When Ca₃Ag₃PBi₂ (space group P6̄, #174) is calculated with PET-OMat-S (machine-learned potential) (remark: without LO-TO splitting), the highest Γ-point phonon frequency is 223 cm-1.

We ran DFT (LDA) on galena (lead sulfide) (space group Fm3̄m, #225) (remark: without LO-TO splitting) and found that its highest Γ-point phonon frequency is 97 cm-1. In the lab, it shows a highest zone-centre phonon of 65 cm⁻¹ (at 300 K).

When PtPd₂NiGe₄ (space group Pm, #6) ((001) biaxial strain, ε = -1.5%) is calculated with PET-OMat-S (machine-learned potential), the atomic volume is 15.8 Å3/atom.

When ordered In₀.₅Ga₀.₅P (space group P4/mmm, #123) is calculated with LAK (remark: doubtful: it includes the strain energy of another functional's geometry), the enthalpy of formation is 0.34 eV per atom.

We ran HSE06@PBE on a two-dimensional crystal of Bi₂Te₂S (remark: doubtful) and found that its conduction band minimum below the vacuum level is 4.02 eV.

We ran DFT (PBE) on Al₈NAs₄Sb₃ (space group P3m1, #156) and found that its density of electronic states g(E) within roughly 0.4 eV on either side of the Fermi level is 0.081 states/eV per atom.

When a two-dimensional crystal of TiSnSSe₃ (uniaxial ε = -2% along the shortest lattice translation) is calculated with PET-OMAD-S (machine-learned potential), the strain energy per atom is 2.734 meV per atom and the σ2D (uniaxial, tensile positive) is -1.161 N/m.

When gallium phosphide (under +1.5% shear between [110] and [001]) is calculated with DFT (LDA) (remark: doubtful), the me* is 0.32 m_0. In experiments on unstrained GaP (zincblende, F-43m), the electron mass is 0.35 m_e (X minimum).

We ran DFT (LDA) on BaSrZr2O6 (space group Fm-3m) and found that its bulk modulus B is 176 GPa.

We ran MACE-MPA-0 (machine-learned potential) on Li₆HgCl₈ (space group Fm3̄m, #225) (remark: without LO-TO splitting) and found that its highest Γ-point phonon frequency is 371 cm-1.

We ran PBE+D3(BJ)-ATM on LiScS₂ (space group R3̄m, #166) ((0001) biaxial strain, ε = -3%) and found that its atomic volume is 16.4 Å3/atom.

We ran DFT (PBE) on La₂PbS₄ (space group I4̄2d, #122) (uniaxially strained by +3% along [110], zero transverse strain) and found that its average nearest-neighbor distance is 2.918 Å, its shortest Pb–neighbor distance in the first coordination shell is 3.002 Å and its longest Pb–neighbour distance in the first coordination sphere is 3.281 Å.

We ran DFT (PBEsol) on ordered Hf₀.₂₅Ti₀.₇₅O₂ (space group Cmmm, #65) ((001) biaxial strain, ε = +0.5%) and found that its calculated minimum direct band gap is 2.071 eV.

When a sheet of ZrSSe is calculated with DFT (PBEsol) (remark: doubtful), the conduction band minimum below the vacuum level is 5.19 eV.

When PtCu3 (space group Pm-3m) is calculated with revPBE (remark: doubtful), the ⟨vF⟩ is 5.906 10⁵ m/s.

We ran r2SCAN+D3(BJ) on W₂MoReS₈ (space group P6̄m2, #187) (at 0.5 GPa) and found that its calculated E_gap is 0.00 eV.

We ran PET-OMat-S (machine-learned potential) on Y2MnIrPb2 (space group P-4m2) and found that its Voigt–Reuss–Hill shear modulus is 27.36 GPa, its E_Hill is 72.66 GPa, its elastic stiffness constant C11 is 103.5 GPa, its elastic stiffness constant C12 is 42.53 GPa, its elastic stiffness constant C13 is 53.89 GPa and its elastic stiffness constant C33 is 134.6 GPa.

When Fe6CoNi (space group Amm2) is calculated with EAM (force field), the Voigt–Reuss–Hill shear modulus is 68.88 GPa, the E_Hill is 181.8 GPa, the Poisson's ratio from the Hill-averaged bulk and shear moduli is 0.320, the longitudinal sound velocity vl (polycrystalline) is 5.668 km/s, the polycrystalline shear wave velocity is 2.917 km/s and the elastic-constant Debye temperature TD is 429.5 K.

When Mg2Cd4ZnS7 (space group R-3m) (+1% biaxial strain in the (0001) plane) is calculated with DFT (PBE), the ε⊥ (normal to the (0001) plane) is -0.733 %.

We ran DFT (r2SCAN) on Pb₂AuSbS₄ (space group Pmmm, #47) (at 1.5 GPa) and found that its density of electronic states g(E) within roughly 0.2 eV on either side of the Fermi level is 0.115 states/eV per atom.

We ran PBE+U on Mg₂FeAs₂O₈ (space group P2₁/c, #14) and found that its atomic volume is 14.1 Å3/atom.

We ran PET-OMat-S (machine-learned potential) on Cr₃NaN (space group P4̄m2, #115) (remark: doubtful) and found that its enthalpy of formation is 0.39 eV per atom.

We ran DFT (r2SCAN) on zirconium nitride (space group P6₃/mmc, #194) (lattice parameters set to NbN values) and found that its lowest optical phonon frequency at Γ (imaginary shown as negative) is 212.4 cm-1.

When AlBN₂ (space group P3m1, #156) ((0001) biaxial strain, ε = -1.2%) is calculated with DFT (PBE), the unit-cell parameter a is 2.837 Å, the cell parameter along the c axis is 4.707 Å, the ρ is 3.331 g/cm3, the average nearest-neighbor distance is 1.642 Å, the shortest N–neighbor distance in the first coordination shell is 1.523 Å and the longest N–neighbour distance in the first coordination sphere is 1.899 Å.